compound  space group  system  theory  result  experiment
ordered GaP0.6As0.4  R3m  (11-20) surface, 4.0 Å thick film  PBE0  ionisation energy 6.2 eV  -
ordered Ta0.5Nb0.5P  Imm2  -  DFT-PBE  minimum optical phonon frequency ω_min at the Γ point (imaginary modes negative) 157.1 cm-1  -
NbVO5  Cm  (010) surface, 3.7 Å film  DFT-PBEsol  calculated band gap 2.2 eV  -
karrooite (magnesium dititanate)  -  (001) surface, 14.8 Å thick film  DFT (LDA)  average nearest-neighbor distance ⟨d_NN⟩ 1.846 Å; slab thickness d between the centres of the outermost atoms 13.80 Å; shortest interatomic distance 1.674 Å  -
HfSn2S6  C2/m  free-standing 2D crystal, N = 2 layers  DFT (LDA)  calculated band gap 0.7 eV  -
Ta6CN5  Amm2  (010) surface, 9.1 Å thick film  DFT-PBE  average nearest-neighbor distance ⟨d_NN⟩ 2.038 Å; slab thickness d between the centres of the outermost atoms 8.421 Å; shortest interatomic distance 1.949 Å  -
La2Pd2ZnSn  Pc  neutral Sn vacancy, 24-atom cell  DFT-PBEsol  density of states N(E) averaged over approximately E_F ± 0.4 eV 0.703 states/eV per atom  -
LaCu2Ge2  I4/mmm  (100) surface, 6.3 Å thick film  DFT-PBEsol  average nearest-neighbor distance ⟨d_NN⟩ 2.551 Å; slab thickness d between the centres of the outermost atoms 4.486 Å; shortest interatomic distance 2.386 Å  -
CaCu5-type YNi5  -  strontium substituting for yttrium, substituted fraction x = 1/6  DFT-PBE  substitution energy E_sub 1.9 eV  -
AuS (gold monosulfide)  P63mc  (10-10) surface, 9.9 Å thick film  DFT-PBEsol  E_vac − E_F 5.7 eV  -
AlSb  F-43m  (110) surface, 19.6 Å film  hybrid DFT (HSE06)  ionisation energy 5.3 eV  ionisation energy 5.22 eV (single crystal, (110) face, 2e+17 carriers per cm³, 300 K, p-type, photoemission threshold)
ZrTi2Si3O12  P1  -  MACE-MPA-0 (machine-learned potential)  E_form -3.1 eV atom⁻¹  -
ordered Li2Si0.5Ge0.5O3  Cm  -  rigid-ion Morse (force field)  G_VRH 34.69 GPa; VRH Young's modulus 89.55 GPa; highest phonon frequency at q = 0 for the cell used in the calculation 930.3 cm-1; ΔH_mix relative to Li2GeO3 (Cmc21) and Li2SiO3 (Cmc21) 3.099 meV/atom  -
CsSn2Cl5  I4/mcm  -  DFT-PBE  mean atomic volume 33 Å^3/atom  volume 30.91 Å³/atom (diffraction)
ordered In0.25Ga0.75S  P3m1  bromine substituting for sulfur (site 3 of 4), substituted fraction x = 1/16  r²SCAN+D3(BJ)  unit cell dimension a 3.638 Å; c 15.96 Å; mean dopant–neighbour distance over the 3 closest atoms 2.792 Å; change in average atomic volume 0.599 %  -
ordered W0.5Mo0.5Si2  C2/m  (100) surface, 11.7 Å thick film  DFT-PBEsol  γ_surf 2.7 J/m²  -